Hf4KS8 (No. 216) / DFT (PBE) / V/N: 25.1 Å³/atom
Ni3TeO6 (No. 5) / r²SCAN+U / V/N: 11.3 Å³/atom [observed: Ni3TeO6 (R3): volume = 10.37 Å³/atom (292 K, diffraction)]
Cu3BS3 (No. 161) / HSE06 hybrid DFT / V/N: 17.2 Å³/atom
Ir2Rh5Li7B4 (No. 65) / r2SCAN meta-GGA / V/N: 12.3 Å³/atom
CdZr3 (No. 123) / r2SCAN meta-GGA / V/N: 22.6 Å³/atom
ordered Cs0.5Rb0.5SnI3 (No. 194) / r²SCAN+rVV10 / V/N: 45.9 Å³/atom
Ti5GeSb2 (No. 140) / r2SCAN meta-GGA / V/N: 17.5 Å³/atom
CrHgO4 (No. 63) / r²SCAN+U / V/N: 15.0 Å³/atom
Ta2NiH (I4/mcm) / r2SCAN meta-GGA / V/N: 12.2 Å³/atom
Mn2P (No. 129) / r²SCAN+rVV10 / V/N: 12.6 Å³/atom [observed: Mn2P (P-62m): volume = 12.26 Å³/atom (diffraction)]
beta-Ag2Te (No. 14) / r2SCAN meta-GGA / V/N: 23.1 Å³/atom [observed: volume = 22.56 Å³/atom (297 K, diffraction)]
CoFeMnSi (No. 216) / r2SCAN meta-GGA / V/N: 10.8 Å³/atom
OsCrCs4P4 (No. 12) / r²SCAN+rVV10 / V/N: 31.8 Å³/atom
KBiHf2O6 (P21/m) / DFT (PBE) / V/N: 14.0 Å³/atom
CrFeY2O6 (No. 14) / r²SCAN+U / V/N: 11.1 Å³/atom
CuBaSb2 (No. 139) / DFT (PBE) / V/N: 29.3 Å³/atom
CuKF4 (No. 36) / r²SCAN+rVV10 / V/N: 13.5 Å³/atom
Sr2BC3N3 (No. 160) / r2SCAN meta-GGA / V/N: 16.6 Å³/atom
FrCuF3 (C2/c) / r2SCAN meta-GGA / V/N: 19.0 Å³/atom
HfAg3LiSe4 (No. 215) / r²SCAN+rVV10 / V/N: 25.7 Å³/atom
BaAgTeF (No. 129) / r²SCAN+rVV10 / V/N: 24.5 Å³/atom
LaTe3 (No. 63) / optB86b-vdW / V/N: 32.0 Å³/atom
WVRbCl6 (No. 8) / r²SCAN+U+rVV10 / V/N: 28.3 Å³/atom
rock-salt EuSe (No. 225) / DFT (PBE) / V/N: 28.5 Å³/atom [observed: volume = 29.66 Å³/atom (diffraction)]